MgCdZn2O4 (Cmmm)
functional: DFT-PBEsol
atomic volume: 10.5 Å3/atom

Ga3GeCN3 (Pm), pressurized to 4.5 GPa
functional: r2SCAN+D3(BJ)-ATM
atomic volume: 11.2 Å3/atom

silicon(IV) oxide (P6_322), +1.6% uniaxial strain parallel to [0001]
functional: DFT (r2SCAN)
atomic volume: 15.7 Å3/atom
observed: unstrained SiO2 (P3221): volume 12.54 Å³/atom (diffraction)

InGeSbS (P3m1)
functional: r2SCAN+D3(BJ)
atomic volume: 28.1 Å3/atom

NbMo7 (P4/mmm)
functional: DFT-PBEsol
atomic volume: 15.6 Å3/atom

Ta2RhNiCu2Al2 (P-4m2)
functional: SG4
atomic volume: 13.8 Å3/atom

TiSn3S4Se4 (P3m1)
functional: SCAN+rVV10
atomic volume: 24.1 Å3/atom

NaTe (R3m)
functional: PET-MAD-S 1.6+D3(BJ) (machine-learned potential)
atomic volume: 31.0 Å3/atom

MnCo2Al (Fm-3m)
functional: r2SCAN+rVV10
atomic volume: 11.2 Å3/atom

LaGaTeSe (Pmc2_1)
functional: DFT (LDA)
atomic volume: 25.2 Å3/atom

rhombohedral barium bismuth oxide
functional: M06-SX
atomic volume: 16.6 Å3/atom
observed: volume 16.58 Å³/atom (diffraction)

InAlP2 (P3m1)
functional: DFT (r2SCAN)
atomic volume: 23.0 Å3/atom

AsPTe3 (P2/m)
functional: DFT (LDA)
atomic volume: 25.7 Å3/atom

B4P2AsSb (Pmm2), at 15 GPa
functional: GFN1-xTB (tight binding)
atomic volume: 12.2 Å3/atom

Ti4RhAu3 (I4/mmm)
functional: DFT-PBEsol
atomic volume: 15.6 Å3/atom

Ag2Zn3Al3 (R32)
functional: r2SCAN+SOC
atomic volume: 15.8 Å3/atom

weberite-type La3TaO7, -1% uniaxial strain parallel to [100]
functional: PET-OMat-S (machine-learned potential)
atomic volume: 15.2 Å3/atom

Cs2KRhF6 (Fm-3m)
functional: r2SCAN-L
atomic volume: 18.6 Å3/atom

Li4BaSb2 (R-3m)
functional: PET-MAD-S 1.6 (machine-learned potential)
atomic volume: 24.8 Å3/atom

Ag2CdGeS4 (I-4)
functional: DFT-PBEsol
atomic volume: 22.3 Å3/atom

MoSi2-type Au2Al
functional: DFT (r2SCAN)
atomic volume: 16.4 Å3/atom

TeSe3O8 (Ama2)
functional: rVV10
atomic volume: 15.5 Å3/atom

Ba2Al3Ge (P-6m2)
functional: DFT-PBEsol
atomic volume: 29.0 Å3/atom

Li2O (P42/mnm)
functional: DFT (LDA)
atomic volume: 9.0 Å3/atom
observed: Li2O (Fm-3m): volume 8.26 Å³/atom (diffraction)